Calculated properties

crystal & space group & system & method & remark & result & expt. \\
\hline
CdSnPBi & R3m, #160 & In replacing Sn (In_Sn), on 1 of 7 sublattice sites & DFT-PBE & - & lattice constant a 4.459 Å; cell parameter along the c axis 22.54 Å; mean dopant–nearest-neighbour distance 2.517 Å; change in average atomic volume -0.459 % & - \\
rutile titania & - & - & PBE0 & - & calculated band gap 4.01 eV & band gap 3.0 eV (rutile, bulk) \\
MgKP & P4/nmm, #129 & neutral native P interstitial (Pᵢ), supercell size: 24 atoms & DFT (LDA) & doubtful & total spin magnetic moment of the cell 0.100 μB; highest spin magnetic moment among all atomic sites 0.013 μB & - \\
(110) CuAgCo₂ surface & P4mm, #99 & 3.8 Å thick layer & DFT-PBE & - & net magnetization 0.95 μB/atom & - \\
AuPd & - & film with its surfaces parallel to the (112̄0) planes, approximately 8 Å thick, with Cu on the outermost Au sites & DFT-PBEsol & - & average nearest-neighbor distance 2.583 Å & - \\
rhodium sesquioxide & R3̄c, #167 & - & DFT-PBE & - & calculated direct gap E_g,dir 0.815 eV & Rh2O3 (III, Pbca): band gap 1.2 eV \\
(101) NiRuSi₄ surface & P4/mmm, #123 & 9.6 Å thick layer & DFT-PBE & - & E_surf 1.16 J/m2 & - \\
Pd₂NiCo₃Fe₃ & P31m, #157 & - & DFT-PBE & - & DOS within ~0.4 eV of E_F 1.174 states/eV per atom; degree of spin polarisation around E_F -60.43 %; highest spin magnetic moment among all atomic sites 2.624 μB & - \\
(112̄0) Mo₆W surface & R3̄, #148 & 17.6 Å thick layer & EAM (force field) & - & E_surf 2.40 J/m2 & - \\
MoW₂S₃Se₃ & Cm, #8 & 2D slab, 1-layer & rev-vdW-DF2 & - & formation enthalpy -0.73 eV atom⁻¹ & - \\
SrCu2Ga & R-3m & (11-20) surface, 6.4 Å film & revPBE+D3(BJ) & - & work function Φ 3.32 eV & - \\
SiGe₃C₄ & P4̄3m, #215 & - & DFT-PBE & - & static ε_r 11.0 & - \\
(112̄0) AlInScN₃ surface & P3m1, #156 & 6.2 Å thick layer & DFT-PBEsol & - & average nearest-neighbor distance 2.011 Å; slab thickness d between the centres of the outermost atoms 4.876 Å; separation of the closest pair of atoms 1.901 Å & - \\
YSn3 & Pm-3m & (111) surface, 5.3 Å film & DFT-r2SCAN & doubtful & DOS within ~0.2 eV of E_F 0.459 states/eV per atom & - \\
(110) GaInN₂ surface & I4̄2d, #122 & 6.8 Å thick layer & PBE0@PBE & - & calculated direct gap E_g,dir 2.432 eV & In0.5Ga0.5N (alloy, wurtzite, P63mc): band gap 1.75 eV (film, 295 K, optical absorption) \\
W₂MoN₃ & R32, #155 & neutral vacancy on the Mo sublattice (V_Mo), supercell size: 24 atoms & DFT-r2SCAN & - & DOS within ~0.4 eV of E_F 0.410 states/eV per atom & - \\
Ga₂In₂PSbAs₂ & C2, #5 & - & DFT-r2SCAN & - & calculated band gap 0.23 eV & - \\
zinc diiodide & - & 2D slab & DFT (LDA) & - & electron affinity χ 3.30 eV & - \\
(112̄0) CuAgLa surface & P6̄m2, #187 & 4.6 Å thick layer & MACE-MPA-0 (machine-learned potential) & - & E_surf 0.85 J/m2 & - \\
Si7Ge & R3 & - & MS2 & doubtful: it includes the strain energy of another functional's geometry & mixing energy relative to Si and Ge in the Ia3̄ structure 12.62 meV atom⁻¹ & - \\
(100) TiHfSr₂O₆ surface & I4/m, #87 & 5.5 Å thick layer & DFT (LDA) & - & electron affinity χ 2.05 eV & - \\
YScTa2O8 & P2 & - & DFT-r2SCAN & doubtful & m_h* (harmonic average over directions) 2.796 m_0 & - \\
Sn₂SeS₃ & P3̄m1, #164 & 2D slab, number of layers: 2 & MACE-MPA-0+D3(BJ) (machine-learned potential) & - & cleavage energy E_cl 0.35 J/m2 & - \\
HfSe & - & (11-20) film, about 9 Å thick & r2SCAN+SOC & - & work function Φ 3.50 eV & - \\
15R-SiC & R3m & Al substituting for Si (site 1 of 5), 1 in 20 & GFN1-xTB (tight binding) & - & calculated widest band gap in the vicinity of the Fermi level 2.124 eV; calculated highest occupied to lowest unoccupied eigenvalue gap 0.000 eV & undoped SiC (15R, R3m): band gap 3.02 eV (0 K) \\
TaSiCSn & Pmm2, #25 & - & DFT-PBE & - & lattice constant a 2.996 Å; b-axis length 3.101 Å; cell parameter along the c axis 7.345 Å & - \\
AlFe₂B₂ MAB phase & - & - & DFT (LDA) & - & DOS within ~0.2 eV of E_F 0.423 states/eV per atom; degree of spin polarisation around E_F -12.96 %; highest spin magnetic moment among all atomic sites 1.350 μB & ordered moment 1.22 μB (for Fe, 5 K, SQUID saturation magnetization per Fe atom) \\
(110) zinc blende indium(III) antimonide surface & - & 14.1 Å thick layer & DFT-PBE & - & E_surf 0.36 J/m2 & - \\
Sn₃SiO₈ & P2, #3 & - & rigid-ion Morse (force field) & - & incompressibility 215 GPa & - \\
(100) orthorhombic chromium arsenide surface & - & 8.4 Å thick layer & DFT-PBEsol & doubtful: the cells may differ in a second way, such as a distortion that only some of them made, so their differences needn't come from the stated change & E_surf 1.87 J/m2 & - \\
(001) SnNiAu surface & I4/mmm, #139 & 18.8 Å thick layer & DFT (LDA) & - & work function Φ 4.64 eV & - \\
(001) rock salt indium(III) nitride surface & Fm3̄m, #225 & 4.7 Å thick layer & DFT-r2SCAN & doubtful & work function Φ 4.30 eV & - \\